NiO (Fm-3m): calculated and measured properties

C12: measured: 125 GPa (298 K, ultrasonic) | calculated: r²SCAN 126 GPa; HSE 123 GPa; r2SCAN+rVV10 126 GPa; PET-MAD-S 1.6 (machine-learned potential) 195.6 GPa; optB86b-vdW 125 GPa; GGA-PBEsol 138 GPa; r2SCAN+D4 129 GPa; PBE0 124 GPa; GGA-PBE 122 GPa; revPBE 113 GPa; MACE-MPA-0 (machine-learned potential) 121.3 GPa; r2SCAN0 129 GPa; BLYP 116 GPa; DFT-LDA 163 GPa
Bulk modulus: measured: 191 GPa; 196 GPa (NaCl type); 199 GPa (bunsenite, isothermal, XRD compression); 195 GPa (bunsenite, periclase group, adiabatic, from compression data, Birch-Murnaghan fit) | calculated: PET-MAD-S 1.6 (machine-learned potential) 225.3 GPa; GGA-PBE 194 GPa; DFT-LDA 252 GPa; PBE+U 181 GPa; r²SCAN 218 GPa; HSE 212 GPa; r2SCAN0 226 GPa; RPBE 173 GPa; r2SCANh 222 GPa; AM05 220 GPa; PBE0 213 GPa; r2SCAN+U 213 GPa; optB88-vdW 201 GPa; GGA-PBEsol 223 GPa
Thermal expansion at 300 K: measured: 9.98 10⁻⁶/K (298 K, provisionally recommended instantaneous coefficient); 14 10⁻⁶/K; 13.5 10⁻⁶/K (NaCl type, mean coefficient on heating, labelled alpha-1000); 12.28 10⁻⁶/K (305 K) | calculated: r2SCAN+U 9.8 10⁻⁶/K; r2SCAN+U, quasi-harmonic to first order 9.8 10⁻⁶/K; a learned potential, quasi-harmonic to first order, on a structure that the potential relaxed and DFT didn't 9.4 10⁻⁶/K; r2SCAN, quasi-harmonic to first order 9.8 10⁻⁶/K; r²SCAN 10.2 10⁻⁶/K
Magnon bandwidth: measured: 117 meV (highest magnon energy, roughly, at 78 K, by inelastic neutron scattering, on a crystal with four domains) | calculated: r2SCAN linear response 183 meV
Curie-Weiss temperature: measured: -1310 K; -1300 K (NaCl type) | calculated: r2SCAN linear response -499 K
LO phonon: measured: 580 cm⁻¹ (298 K, green NiO, infrared) | calculated: GGA-PBEsol 426 cm⁻¹; HSE 590 cm⁻¹; PBEsol+U, on the crystal relaxed again in that, with a U of 6.2 eV on Ni 569 cm⁻¹; DFT-LDA 413 cm⁻¹; PBE+U 550 cm⁻¹; HSEsol 601 cm⁻¹; B3LYP 561 cm⁻¹; r2SCAN+U, with HSE06's ε∞ 593 cm⁻¹; PBE0 593 cm⁻¹; RPBE 416 cm⁻¹; BLYP 403 cm⁻¹; PBEsol+U, on the crystal relaxed again in that 573 cm⁻¹; GGA-PBE 422 cm⁻¹; revPBE 418 cm⁻¹